First-principles data

[r²SCAN0] GeHf2O6 [C222]: calculated band gap = 6.90 eV
[PBE0@PBE] 3R-MoS2 [R3m], under biaxial strain of +0.75% in the (0001) plane: calculated band gap = 1.87 eV
[HSE06] BaO6PbTi2 [Amm2], under 9 GPa: calculated band gap = 3.13 eV
[HSE06] Ge2O8SiW [P3m1]: calculated band gap = 0.00 eV
[PBE] Al2CoO4 spinel, under biaxial strain of +3.6% in the (001) plane, other dimensions fixed: calculated band gap = 1.30 eV; vs observed: Al2CoO4 (Fd-3m): band gap 3.9 eV (powder, nanostructure, diffuse reflectance)
[PBE] Ge2O6Ti [C222], under 2.5 GPa: calculated band gap = 4.16 eV
[RPBE] O6RuSr2Zr [C2/m]: calculated band gap = 0.00 eV
[HSE06@PBE] In2BSbAs2 [Imm2], -1.5% biaxial strain in the (001) plane (remark: doubtful: the k-points may have missed a band edge, or a crossing of bands): calculated band gap = 0.79 eV
[HSE06] SSeW, 2D sheet, +1.5% uniaxial strain along the shortest lattice vector, other dimensions fixed: calculated band gap = 2.22 eV
[PBE] pyrochlore Lu2O7Zr2 [Fd-3m]: calculated band gap = 2.32 eV
[LDA] ordered Sn0.2Ge0.8S0.2Se0.8 [C2/m], under biaxial strain of +1% in the (001) plane: calculated band gap = 0.00 eV
[HSE06@PBE] GeBi2Sb2Te7 [P-3m1] (remark: doubtful: the step to a band edge, which was taken from another method's bands, may not hold here): calculated band gap = 0.45 eV
[HSE06@PBE] alpha-GeTe [R3m], under biaxial strain of +1.6% in the (11-20) plane, other dimensions fixed: calculated band gap = 0.62 eV; vs observed: unstrained GeTe (R3m): optical gap 0.8 eV (crystalline, approximate absorption edge, probably Burstein-shifted above the true gap)
[LDA] AgCuTcCl6 [R3]: calculated band gap = 0.00 eV
[PBE] O2Zr [Pbca]: calculated band gap = 3.77 eV; vs observed: O2Zr (phase not stated): band gap 5.8 eV (indirect)
[HSE06] La2O7ScTa [Cmmm], constrained to the La2LuTaO7 lattice: calculated band gap = 4.27 eV
[LDA] ordered Sn0.5Ge0.1Si0.4 [Imm2]: calculated band gap = 0.29 eV
[PBE] GaIn5P5Sb [P3m1]: calculated band gap = 0.00 eV
[HSE06] ordered Hg0.25Cd0.75S0.5Se0.5 [P3m1], constrained to the HgZn3S2Se2 lattice: calculated band gap = 1.54 eV
[B3LYP] ordered Hf0.5Ti0.5O2 [C2], under biaxial strain of +2% in the (001) plane, other dimensions fixed: calculated band gap = 4.51 eV; vs observed: Hf0.5Ti0.5O2 (orthorhombic, Pbcn): optical gap 3.42 eV (nanostructure, nanocrystalline sputtered film, allowed indirect transition, optical transmission)
[HSE03] GaInO3 [Pnma]: calculated band gap = 3.15 eV; vs observed: GaInO3 (β-Ga2O3 type, C2/m): band gap 3.3 eV (approximate)
[HSE06] S3Sb2 [R-3m], under biaxial strain of +2.4% in the (0001) plane, other dimensions fixed: calculated band gap = 0.66 eV; vs observed: unstrained S3Sb2 (stibnite, Pnma): band gap 1.72 eV
[PBE] N2ScTi [P4/mmm]: calculated band gap = 0.00 eV
[HSE06@PBE] monoclinic Li2O3Zr [C2/c], under biaxial strain of +3% in the (001) plane, other dimensions fixed: calculated band gap = 5.80 eV; vs observed: unstrained Li2O3Zr (C2/c): smallest direct gap 5.5 eV (powder, UV-vis diffuse reflectance)
[LDA] rock-salt BaS [Fm-3m], at 3 GPa: calculated band gap = 1.79 eV; vs observed: BaS (rock salt, Fm-3m) at ambient pressure: band gap 3.8 eV
[SCAN] O9Pb3SnTi2 [P4/mmm]: calculated band gap = 2.19 eV
[HSE06] GeHf3O8 [C2]: calculated band gap = 6.01 eV
[PBEsol] ordered Li4Si0.5Ge0.5O4 [Amm2], +0.8% strain applied along the [010] axis: calculated band gap = 4.51 eV
[LDA] wurtzite AlSb [P63mc]: calculated band gap = 0.96 eV; vs observed: AlSb (F-43m): band gap 1.6 eV (300 K)
[HSE06@PBE] ordered Hf0.25Zr0.75O2 [Amm2], under biaxial strain of +3% in the (001) plane, other dimensions fixed: calculated band gap = 5.65 eV
[optB88-vdW] PtCu3 [P-6m2]: calculated band gap = 0.00 eV; vs observed: PtCu3 (disordered fcc (A1), Fm-3m): band gap 0 eV (metallic, no gap)
[LDA] C2Co3In2Ni3 [P-4m2]: calculated band gap = 0.00 eV